Simulation summary

Task: estimate the GGA-PBEsol result for Tl [P63/mmc] (at 0.5 GPa).
Answer: min. optical phonon freq. at Γ (imag. as negative) 33.35 cm^-1

Task: estimate the GGA-PBEsol result for cadmium telluride (CdTe) [Cmc2₁].
Answer: bulk elastic modulus 41 GPa
Experiment gives CdTe (4-coordinated) a bulk modulus of 42 GPa.

Task: estimate the SCAN result for hexagonal close-packed Y (P = 4 GPa).
Answer: computed Eg 0.00 eV
Experimentally, Y (α, P63/mmc) at ambient pressure has a band gap of 0 eV (a metal, no gap).

Task: estimate the GGA-PBEsol result for rhombohedral Al₄C₃ ((0001) biaxial strain, ε = +1%).
Answer: V/N 11.7 Å³ per atom
Experimentally, unstrained Al4C3 (R-3m) has a volume of 11.42 Å³/atom (diffraction).

Task: estimate the GGA-PBE result for lithium fluoride (LiF).
Answer: shear modulus (VRH average) 48.30 GPa, Young's modulus E in the Hill approximation 117.5 GPa, elastic constant C11 114.7 GPa, elastic constant C12 46.10 GPa and elastic constant C44 60.76 GPa
As measured, it has a shear modulus of 48 GPa (cubic, 293 K, polycrystal average from single-crystal data), a Young's modulus of 110 GPa, a C11 of 111.2 GPa (single crystal, 300 K, adiabatic), a C12 of 46 GPa (cubic, single crystal, 298 K) and a C44 of 63.2 GPa (single crystal).

Q: What does GGA-PBEsol give for CaIn₂ intermetallic [P6₃/mmc]?
A: The V/N is 26.2 Å³ per atom.

Task: estimate the r²SCAN result for zinc osmium oxide (ZnOsO₄) [P2/c].
Answer: density of states within about 0.4 eV of the Fermi energy 0.580 states/eV per atom

Q: What does PET-OMAD-S (machine-learned potential) give for BInN₂ [I4̄2d] (remark: without LO-TO splitting)?
A: The maximum zone-center phonon frequency (no LO-TO splitting) is 815 cm^-1.

Task: estimate the GGA-PBEsol result for tungsten vanadium carbide (WVC₂) [P4̄m2].
Answer: density of states within about 0.2 eV of the Fermi energy 0.606 states/eV per atom, mean carrier speed at the Fermi energy 3.763 10⁵ m/s, shear modulus (VRH average) 57.81 GPa, Young's modulus E in the Hill approximation 160.7 GPa, elastic constant C11 320.1 GPa and elastic constant C12 215.9 GPa

Q: What does DFT-LDA give for beta′-AgMg?
A: The V/N is 16.9 Å³ per atom.
As measured, AgMg (Pm-3m) has a volume of 18.16 Å³/atom (diffraction).

Q: What does GGA-PBEsol give for LaZn intermetallic [Pm3̄m] ((110) biaxial strain, ε = -1%) (remark: without LO-TO splitting)?
A: The maximum zone-center phonon frequency (no LO-TO splitting) is 130 cm^-1.

Task: estimate the GGA-PBE result for PbCl2 [Fm-3m].
Answer: bulk elastic modulus 37 GPa
Experiment gives PbCl2 (Pnma) a bulk modulus of 34 GPa.